Computed values

Fe5Co3Pt2 (P4/mmm), (110) surface, 7.7 Å film; DFT-r2SCAN (remark: doubtful); spin polarisation in the vicinity of the Fermi level: -48.22 %
Ti2Pd2In, (100) film, about 11 Å thick (on the ordered crystal's own axes), with Pt for the outermost Pd; DFT-PBEsol; spin polarisation in the vicinity of the Fermi level: 12.01 %; largest atomic spin magnetic moment: 0.485 μ_B
cubic Ho1 In3 (Pm-3m, #221); DFT-PBEsol; spin polarisation in the vicinity of the Fermi level: -73.75 %; largest atomic spin magnetic moment: 3.598 μ_B; vs observed: ordered moment = 9 μB (for Ho, ground-state magnetic structure)
monoclinic Cl4 K1 O1 Os1 (C2/m, #12), 2D form, 2 layers; DFT-r2SCAN (remark: doubtful); spin polarisation in the vicinity of the Fermi level: -58.02 %; largest atomic spin magnetic moment: 0.214 μ_B
tetragonal Cu2 Ni1 Pt1 (I-4m2, #119), Co dopant on a Cu site (site 1 of 2), 25% Co; DFT-r2SCAN; spin polarisation in the vicinity of the Fermi level: -56.86 %; total magnetic moment per cell: 3.677 μ_B; largest atomic spin magnetic moment: 2.058 μ_B
RbMnVBr6 (P312), neutral H interstitial, 27-atom cell; r2SCAN+rVV10; spin polarisation in the vicinity of the Fermi level: 100 %; total magnetic moment per cell: 22 μ_B; largest atomic spin magnetic moment: 4.587 μ_B
PVS4 (P-1), neutral S interstitial, 36-atom cell; rVV10; spin polarisation in the vicinity of the Fermi level: 1.50 %
tetragonal Cu3 Ni1 Pt2 (I4_1/amd, #141), (001) surface, 5.5 Å film; r2SCAN+rVV10; spin polarisation in the vicinity of the Fermi level: -52.21 %; largest atomic spin magnetic moment: 0.882 μ_B
triclinic Ba1 Ir1 O5 (P-1, #2), Ni dopant on an Ir site, 1 in 4; DFT-r2SCAN; spin polarisation in the vicinity of the Fermi level: -26.91 %; total magnetic moment per cell: 2.836 μ_B; largest atomic spin magnetic moment: 0.786 μ_B
hexagonal Cu1 Ni1 Sb2 Sr2 (P-6m2, #187), Co dopant on a Ni site, 1 in 4; vdW-DF2; spin polarisation in the vicinity of the Fermi level: -22.13 %; total magnetic moment per cell: 1.732 μ_B; largest atomic spin magnetic moment: 1.416 μ_B
trigonal Ni2 Sb1 Te3 (P-3m1, #164), Mn dopant on a Ni site (next to 6 Te), 1 in 12; DFT-HSE06; spin polarisation in the vicinity of the Fermi level: 21.67 %; total magnetic moment per cell: 6.832 μ_B; largest atomic spin magnetic moment: 4.403 μ_B
tetragonal C1 Cr2 La2 Si2 (I4/mmm, #139), (100) surface, 6.0 Å film; DFT-HSE06; spin polarisation in the vicinity of the Fermi level: 43.44 %; largest atomic spin magnetic moment: 3.155 μ_B
CuAl2O4 (Fd-3m), Re substituting for Al, 1 in 8; DFT-PBEsol; spin polarisation in the vicinity of the Fermi level: -6.31 %
L12 CrCo3; r2SCAN+rVV10 (remark: doubtful: the cells may be in different spin or electronic states, so their differences needn't come from the stated change); spin polarisation in the vicinity of the Fermi level: -13.80 %; largest atomic spin magnetic moment: 1.369 μ_B
tetragonal In5 Sc4 Ti1 (P4/mmm, #123), (101) surface, 9.3 Å film; DFT-PBEsol; spin polarisation in the vicinity of the Fermi level: 12.58 %
Cu2NiSiO5 (C2/m), neutral Ni-on-Cu antisite (4-fold site), 36-atom cell; DFT-PBEsol (remark: doubtful: the cells may be in different spin or electronic states, so their differences needn't come from the stated change); spin polarisation in the vicinity of the Fermi level: -10.40 %; total magnetic moment per cell: 10.91 μ_B
hexagonal Cu1 Ni1 (P6_3/mmc, #194), neutral missing Ni atom, 36-atom cell; DFT-r2SCAN; spin polarisation in the vicinity of the Fermi level: -46.22 %; largest atomic spin magnetic moment: 0.510 μ_B
trigonal ordered MoVS3.5Te0.5 (P3m1, #156), neutral Te on the S site (site 6 of 7), 36-atom cell; rVV10; spin polarisation in the vicinity of the Fermi level: -24.19 %; total magnetic moment per cell: 4.845 μ_B; largest atomic spin magnetic moment: 0.798 μ_B
TiNiSi-type MnCoSi; GAM; spin polarisation in the vicinity of the Fermi level: -37.60 %; largest atomic spin magnetic moment: 3.286 μ_B; vs observed: ordered moment = 2.2 μB (for Mn, roughly, in the non-collinear state)
D019 Ni3In, Nb dopant on an In site, 1 in 6; DFT-HSE06 (remark: doubtful: the average over energy may be far from the value at the Fermi level itself, and can even change the other way); spin polarisation in the vicinity of the Fermi level: -16.73 %
Ce1 Cu2 Li1 P2, thin film exposing the (11-20) face, about 8 Å thick, with Lu for the outermost Ce; DFT-PBEsol; spin polarisation in the vicinity of the Fermi level: 74.31 %; largest atomic spin magnetic moment: 0.653 μ_B
tetragonal Co1 Ru5 Ta2 (P4/mmm, #123), neutral missing Ta atom (next to 4 Co and 8 Ru), 32-atom cell; r2SCAN+rVV10; spin polarisation in the vicinity of the Fermi level: -8.15 %; largest atomic spin magnetic moment: 1.727 μ_B
trigonal Pt3 S8 V1 (P-3m1, #164), Nb dopant on a Pt site (site 1 of 2), 1 in 9; vdW-DF-cx (remark: doubtful: the run may have ended in a false, metastable or unconverged electronic or spin state); spin polarisation in the vicinity of the Fermi level: 38.37 %; total magnetic moment per cell: 3.25 μ_B
cubic Co3 Ni1 (Pm-3m, #221), (111) surface, 8.0 Å film; DFT-r2SCAN (remark: doubtful); spin polarisation in the vicinity of the Fermi level: -63.85 %
monoclinic Cl6 Hg1 Ir1 (C2, #5), 2D form, 1 layer; vdW-DF-cx; spin polarisation in the vicinity of the Fermi level: -59.99 %; largest atomic spin magnetic moment: 0.526 μ_B
monoclinic Mo1 Sn3 Te10 V1 (Cm, #8); DFT (LDA) (remark: doubtful: the smearing may have much effect on the result); spin polarisation in the vicinity of the Fermi level: 5.92 %; largest atomic spin magnetic moment: 0.551 μ_B
Co1 Fe2 Mn3, thin film exposing the (010) face, about 8 Å thick (on the ordered crystal's own axes), with Cr for the outermost Mn; DFT-PBEsol (remark: doubtful: the cells may be in different spin or electronic states, so their differences needn't come from the stated change); spin polarisation in the vicinity of the Fermi level: -4.17 %; largest atomic spin magnetic moment: 2.371 μ_B
monoclinic Co1 Cr2 Se4 (C2/m, #12), (001) surface, 10.9 Å film; DFT-HSE06 (remark: doubtful: the cells may differ in a second way, such as a distortion that only some of them made, so their differences needn't come from the stated change); spin polarisation in the vicinity of the Fermi level: 99.99 %; largest atomic spin magnetic moment: 3.101 μ_B
trigonal Hf3 N6 Ti2 V1 (P3m1, #156), neutral missing N atom (site 4 of 6), 48-atom cell; DFT-r2SCAN; spin polarisation in the vicinity of the Fermi level: 25.82 %; largest atomic spin magnetic moment: 1.613 μ_B
cubic ordered Hf0.5Ti0.5F3 (Fm-3m, #225); DFT-r2SCAN; spin polarisation in the vicinity of the Fermi level: 100 %; largest atomic spin magnetic moment: 1.434 μ_B
L12 TiPt3, Ru dopant on a Ti site, 1 in 8; DFT-r2SCAN; spin polarisation in the vicinity of the Fermi level: -13.73 %; total magnetic moment per cell: 4.498 μ_B; largest atomic spin magnetic moment: 2.630 μ_B
monoclinic Co2 Hf2 In5 Zr2 (P2/m, #10), neutral Co on the In site (next to 1 Co, 4 Hf, 5 In and 2 Zr), 33-atom cell; DFT-HSE06; spin polarisation in the vicinity of the Fermi level: 15.63 %; total magnetic moment per cell: 5.191 μ_B; largest atomic spin magnetic moment: 1.975 μ_B